We ran r2SCAN-L on Mg3BeTe4 [Cm] and found that its enthalpy of formation is -0.83 eV/atom.

When Al2CaS4 [Cccm] is calculated with r2SCAN+D3(BJ)-ATM, the enthalpy of formation is -1.70 eV/atom.

We ran DFT-HSE06 on VTi2Si3 [Amm2] and found that its enthalpy of formation is -0.54 eV/atom.

We ran SCAN on V4ZnCuC2 [P-6m2] (remark: doubtful: it includes the strain energy of another functional's geometry) and found that its enthalpy of formation is -0.34 eV/atom.

When Ag2P2O7 [C2/m] is calculated with PBEsol+D3(BJ) (remark: doubtful: it includes the strain energy of another functional's geometry), the enthalpy of formation is -1.47 eV/atom.

When Ag3PdSc4 [P4/mmm] is calculated with MS2 (remark: doubtful: it includes the strain energy of another functional's geometry), the enthalpy of formation is -0.45 eV/atom.

We ran DFT (LDA) on Ti2N [Pmmn] and found that its enthalpy of formation is -1.54 eV/atom. Experimentally, Ti2N (P42/mnm) has a formation enthalpy of -397.4 kJ/mol (handbook value quoted as experimental).

We ran DFT-PBEsol on AuHgPd4Zr2 [Cmmm] and found that its enthalpy of formation is -0.68 eV/atom.

When BaGe2Te3 [P-3m1] is calculated with PET-OMAD-S (machine-learned potential), the enthalpy of formation is -0.55 eV/atom.

When WNb2Zr [P4/mmm] is calculated with DFT-HSE06 (remark: doubtful: it includes the strain energy of another functional's geometry), the enthalpy of formation is 0.09 eV/atom.

We ran DFT-PBEsol on LiCdBi [F-43m] and found that its enthalpy of formation is -0.26 eV/atom.

We ran DFT-r2SCAN on AgFrF5 [C2/m] and found that its enthalpy of formation is -1.68 eV/atom.